Computed values

orthorhombic FrLiCdTeSe (space group C222_1, #20)
functional: WC
computed VBM–CBM gap: 1.3 eV

tetragonal MnZn2CoSe4 (space group P-42m, #111)
functional: r2SCAN
remark: doubtful: the cells may be in different spin or electronic states, so their differences needn't come from the stated change
net magnetic moment μ: 1.0 μ_B/atom

monoclinic Mg2SnO4 (space group C2/m, #12)
functional: r2SCAN+D3(BJ)
static dielectric constant ε_0: 8
measured: Mg2SnO4 (alloy, Fd-3m): static permittivity = 7.6 (microwave cavity)

tetragonal SrGa3Si (space group I4mm, #107), on the lattice of SrAl3Si
functional: BLYP
remark: doubtful
density of states within about 0.2 eV of the Fermi energy: 0.320 states/eV per atom

rhombohedral Cd5SSe3Te (space group R3m, #160)
functional: GW (G0W0@r2SCAN)
computed E_g (direct): 0.918 eV

tetragonal Mg3YAu4 (space group P4/mmm, #123)
functional: PET-OMAD-S (machine-learned potential)
elastic tensor component C44: 37.85 GPa
ν_VRH: 0.350
longitudinal wave speed c_L in a polycrystal: 3.442 km s⁻¹
transverse sound velocity v_t of the polycrystalline aggregate: 1.653 km s⁻¹
elastic Debye temperature θ_D: 208.6 K

trigonal Sn2WMoTe8 (space group P3m1, #156)
functional: r2SCAN+rVV10
atomic volume: 28 A^3/atom

cubic V3Ag (space group Pm-3n, #223)
functional: MACE-MPA-0 (machine-learned potential)
atomic volume: 15 A^3/atom

rhombohedral Al4C3, -1% biaxial strain in the (10-10) plane
functional: DD-r2SCANH
computed E_g (direct): 3.089 eV

hexagonal TiClI3 (space group P6_3mc, #186)
functional: PBEsol+DMFT
maximum long-time d-shell magnetic moment in the paramagnetic phase: 0.000 Bohr magnetons
largest equal-time local magnetic moment of any d shell: 1.432 Bohr magnetons

tetragonal Mg6InSn (space group P4/mmm, #123)
functional: SevenNet-l3i5 (machine-learned potential)
remark: without LO-TO splitting
highest optical phonon frequency at Γ: 203 1/cm

monoclinic K2YScTe4 (space group P2/m, #10)
functional: LDA
directionally averaged hole effective mass (harmonic mean): 0.271 m_e

monoclinic PO2 (space group C2, #5)
functional: rVV10
atomic volume: 16 A^3/atom

tetragonal V2PdCu (space group P4/mmm, #123)
functional: r2SCAN
electron-phonon resistivity at 300 K: 28 μΩ-cm

tetragonal BeCdGe2As4 (space group I-4, #82), +2% uniaxial strain along [001]
functional: HSE06
mean transverse normal strain: -0.600 %

AlB2-type TiB2 (space group P6/mmm), -1.5% uniaxial strain along [11-20]
functional: CHGNet 0.3.0 (machine-learned potential)
remark: without LO-TO splitting
highest optical phonon frequency at Γ: 779 1/cm

rhombohedral AlBN2 (space group R3m, #160), at 3 GPa
functional: r2SCAN
computed E_g (direct): 4.622 eV

zincblende Si0.5Ge0.5, +0.75% uniaxial strain along [110]
functional: HSE06
computed E_g (direct): 2.405 eV
strain energy: 0.587 meV atom⁻¹
uniaxial stress σ (positive in tension): 1.170 GPa

monoclinic NaLi2TaSSe3 (space group Cm, #8)
functional: SG4
CBM effective mass: 1.56 m_e

trigonal CoPdAg2In (space group P3m1, #156), +2.4% biaxial strain in the (0001) plane
functional: r2SCAN+rVV10
atomic volume: 18 A^3/atom

tetragonal YCuMnGe2 (space group I-4m2, #119), +1.5% uniaxial strain along [110]
functional: MACE-MPA-0 (machine-learned potential)
strain energy: 1.520 meV atom⁻¹
uniaxial stress σ (positive in tension): 1.843 GPa

orthorhombic Hf2SnSiO8 (space group Cmm2, #35)
functional: HSE06+BSE
electron–hole binding energy of the lowest direct excitonic state: 0.585 eV
refractive index at λ = 589 nm from the Bethe–Salpeter equation: 2.035

trigonal In5GaP5As (space group P3m1, #156), +1% biaxial strain in the (11-20) plane
functional: r2SCAN
length of lattice vector a: 4.172 Å
lattice constant c: 20.56 Å
volumetric mass density: 4.719 g/cm3
average nearest-neighbor distance: 2.524 Å
minimum distance from As to its nearest neighbors: 2.597 Å
longest As–neighbour distance in the first coordination sphere: 2.648 Å

triclinic Si3GeTe4I4 (space group P1, #1), -2.25% biaxial strain in the (010) plane, other dimensions held
functional: rVV10
strain energy: 5.513 meV atom⁻¹
average in-plane stress (tensile positive): -1.194 GPa